Crystal, Space group, Case, Functional, Remark, Result, lab value
B2 ruthenium aluminide, -, "neutral Ru on the Al site (Ru_Al), supercell size: 32 atoms, chemical potential limit: Al-rich", PET-OMAD-S (machine-learned potential), -, defect formation energy 3.02 eV, -
iron sesquioxide (Fe₂O₃), R-3c, -, MACE-MPA-0 (machine-learned potential), -, mean atomic volume 10.9 Å³/atom, volume = 10.06 Å³/atom (diffraction)
tantalum mononitride (TaN), P6₃/mmc, -, r²SCAN, -, DOS near EF (about ±0.4 eV) 0.135 states/eV per atom, -
NiNbO₄, P2/c, -, MACE-MPA-0 (machine-learned potential), -, mean atomic volume 11.1 Å³/atom, -
TiSi₂O₆, C222, "neutral missing Si atom (v_Si), 36-atom supercell, referenced to the pure elements", GGA-PBEsol, -, defect formation energy 13.23 eV, -
ZrNiSi₂(100), Pmn2₁, film thickness 5.8 Å, GGA-PBE, doubtful: it includes the strain energy of another functional's geometry, surface energy per unit area 1.48 J/m², -
ordered In₀.₇₅Ga₀.₂₅Sb, P-43m, -, GGA-PBE, -, formation energy referenced to the F-43m phases of InSb and GaSb 9.975 meV per atom, -
ordered Sn₀.₅Ge₀.₅O₂, Cmmm, "neutral F interstitial defect (Fᵢ), 24-atom host supercell", GGA-PBEsol, -, calculated widest gap in the density of states around EF 0.947 eV; calculated energy gap between occupied and unoccupied states 0.947 eV, -